Calculated properties

Formula  Symmetry  System  measured  Theory  Remark  Result
Si7C3  R3m  -  -  BLYP  -  formation energy 0.24 eV per atom
HfVNb2N4  P2/m  cell parameters taken from HfTaNb2N4  -  DFT-PBE  -  density of states within about 0.2 eV of the Fermi level 0.557 states/eV per atom; spin polarisation near the Fermi level 32.55 %; largest spin moment on one atom 1.167 μB
Pb2ZrHfO6  P4/mmm  cell parameters taken from Pb2ZrTiO6  -  DFT-PBE  -  calculated band gap 2.40 eV
SnGe2Si2  Cm  -  -  SevenNet-0 (machine-learned potential)  -  bulk modulus 57 GPa
Ba3Al2TiO8  Cm  -1% equibiaxial strain in (001)  -  DFT-PBEsol  -  energy relative to the unstrained cell 1.528 meV/atom; mean in-plane stress, positive in tension -1.568 GPa
YGaAl2N4  C2/m  on the lattice of YScAl2N4  -  DFT-PBEsol  -  lowest optical phonon at the zone centre (negative if imaginary) 64.99 cm⁻¹; mean electronic relative permittivity 7.907; long-wavelength refractive index (mean over directions) 2.812
In3GaN4  Pm  -  -  GFN1-xTB (tight binding)  -  volume 16.1 Å³ per atom
VFeNiSi  I-4m2  P = 16 GPa  -  DFT-PBEsol  -  density of states within about 0.4 eV of the Fermi level 1.161 states/eV per atom; largest spin moment on one atom 0.000 μB
Ru2PtCoAl2  P4mm  -  -  DFT-PBE  -  density 10.44 g/cm³; mean distance to the nearest neighbour 2.550 Å; lattice constant a 2.915 Å; lattice constant c 9.547 Å; mean distance from the Co site to its 13 nearest neighbours 2.679 Å
TaMoN2  P63/mmc  -  -  DFT-PBE  -  formation energy -0.64 eV per atom
ferroelectric orthorhombic hafnium dioxide  -  uniaxial [100] strain of -1%  unstrained HfO2 (P21/c): volume 11.53 Å³/atom (diffraction)  PET-MAD-S 1.6 (machine-learned potential)  -  volume 11.1 Å³ per atom
osmium  P63/mmc  -  -  DFT-PBE  without LO-TO splitting  highest zone-center phonon 213 cm⁻¹